NbC2H6SeCl5 (Cmc21): theory against experiment

Volume
- calculated, r2SCAN+rVV10: 16.93 Å³/atom
- lab: 17.16 Å³/atom (120 K, diffraction)